Computed values

* Sr4OBr6 in #186: r2SCAN+rVV10 effective mass of conduction electrons within the a–b plane 0.32 m_0, me*[001] 0.31 m_0
* C5H3NOS in #14: r2SCAN+rVV10 electron m* (∥ b) 2.4 m_0, me* at 13° from a 11 m_0, electron effective mass at 13° from the normal to the ab plane 27 m_0
* Cu6La4CaS10 in #2: DFT (r2SCAN) electron mass 15° off the [1−11] direction 0.98 m_0, electron effective mass m* along a direction tilted 25° from the reciprocal axis b* 1.5 m_0, electron mass 16° off the [10−1] direction 2.8 m_0
* Cu2La2O2TeSe in #99: DFT (r2SCAN) effective mass of conduction electrons within the a–b plane 0.41 m_0, me*[001] 2.8 m_0
* GdNa2IO6 in #14: DFT (r2SCAN) electron m* (∥ b) 0.71 m_0, me* at 2° from a 0.76 m_0, electron effective mass at 2° from the normal to the ab plane 0.84 m_0
* CuTe2I in #14: r2SCAN+rVV10 electron effective mass at 20° from the normal to the ab plane 0.72 m_0, electron m* (∥ b) 0.78 m_0, me* at 20° from a 3.5 m_0
* V3CrMg2O11 in #2: r2SCAN+U electron mass 9° off the [1−10] direction 3.8 m_0, electron mass 13° off the [110] direction 6.1 m_0, electron effective mass at 3° from the normal to the ab plane 41 m_0
* SrGdAuTe3 in Cmcm: r2SCAN+rVV10 electron effective mass me* along the a direction 0.29 m_0, electron m* (∥ b) 0.92 m_0, me*[001] 3.9 m_0
* TaAgSrS4 in #11: r2SCAN+rVV10 electron m* (∥ b) 0.88 m_0, me* at 5° from a 1.7 m_0, electron effective mass at 5° from the normal to the ab plane 11 m_0
* Tb(HCO2)3 in R3m: DFT (r2SCAN) effective mass of conduction electrons within the a–b plane 1.2 m_0, me*[001] 1.6 m_0
* K3Y2InS6 in C2/m: r2SCAN+rVV10 electron effective mass me* along the a direction 0.50 m_0, electron m* (∥ b) 0.50 m_0, electron effective mass perpendicular to the ab plane 27 m_0
* Li3AlF6 in Pna21: DFT (r2SCAN) electron effective mass me* along the a direction 0.69 m_0, me*[001] 0.71 m_0, electron m* (∥ b) 0.71 m_0
* PaCr2CdO8 in #119: r2SCAN+U effective mass of conduction electrons within the a–b plane 8.2 m_0, me*[001] 2.7 m_0
* NiZnY2O6 in #148: r2SCAN+U effective mass of conduction electrons within the a–b plane 2.6 m_0, me*[001] 1.4 m_0
* PtNi2S6 in #12: r2SCAN+rVV10 electron effective mass perpendicular to the ab plane 0.43 m_0, electron m* (∥ b) 0.77 m_0, electron effective mass me* along the a direction 0.82 m_0
* RuRhLa2O8 in #2: DFT (r2SCAN) electron effective mass along [1−10] 16 m_0
* ZnMg2As2 in #72: DFT (r2SCAN) me*[001] 0.21 m_0, electron effective mass me* along the a direction 0.26 m_0, electron m* (∥ b) 0.41 m_0
* FeSnF6·6H2O in #148: r2SCAN+U+rVV10 effective mass of conduction electrons within the a–b plane 0.75 m_0, me*[001] 0.70 m_0
* C10H14MgN4O8 in #2: r2SCAN+rVV10 electron m* at 6° relative to the c axis 2.1 m_0, me* at 6° from a 3.9 m_0, electron effective mass m* along a direction tilted 2° from the reciprocal axis b* 40 m_0
* C13H14BrNO in #4: r2SCAN+rVV10 me*[001] 2.9 m_0, electron m* (∥ b) 8.0 m_0, effective mass of electrons normal to the (100) plane 22 m_0
* CsCr5S8 in C2/m: DFT (r2SCAN) electron mass 24° off the [101] direction 0.47 m_0, electron m* (∥ b) 5.9 m_0, electron mass 15° off the [10−1] direction 42 m_0
* BaCu2Te2Se6 in P-1: r2SCAN+rVV10 electron mass 19° off the [11−1] direction 0.23 m_0, electron mass 2° off the [011] direction 0.65 m_0, electron mass 22° off the [1−11] direction 3.9 m_0
* ZnMgRb2F6 in #123: DFT (r2SCAN) effective mass of conduction electrons within the a–b plane 0.56 m_0, me*[001] 0.51 m_0
* tetragonal TlSe: r2SCAN+rVV10 effective mass of conduction electrons within the a–b plane 0.27 m_0, me*[001] 0.18 m_0; vs experiment: electron mass = 0.3 m_e (conductivity and Hall effect)